Simulation summary

Os3IrB4 (P-6m2, hexagonal); DFT (PBEsol); calculated bandgap 0.00 eV
CaCuSb (P63/mmc); DFT (PBE); calculated bandgap 0.00 eV
Tl2CuPS4 (C222, orthorhombic); hybrid DFT (HSE06); calculated bandgap 1.73 eV
CrTiO5 (Cmc21); hybrid DFT (HSE06); calculated bandgap 3.07 eV
LiPbF3 (Amm2, orthorhombic); hybrid DFT (HSE06); calculated bandgap 5.37 eV
SrAgAs (P63/mmc); hybrid DFT (HSE06); calculated bandgap 0.43 eV
Ba2Ru3ZnP4 (P4/nmm, tetragonal); hybrid DFT (HSE06); calculated bandgap 0.00 eV
InPS4 (I-4, tetragonal); r2SCAN+rVV10; calculated bandgap 2.80 eV [experiment: band gap 3.44 eV]
PdCu7 (Im-3m); DFT (PBE); calculated bandgap 0.00 eV
Cs2TlYF6 (Fm-3m, cubic); hybrid DFT (HSE06); calculated bandgap 6.00 eV
Cs2Cu4O3 (C2/m, monoclinic); hybrid DFT (HSE06); calculated bandgap 2.35 eV
BaSr4O5 (I4/m); an optimally tuned hybrid with spin-orbit coupling; calculated bandgap 4.91 eV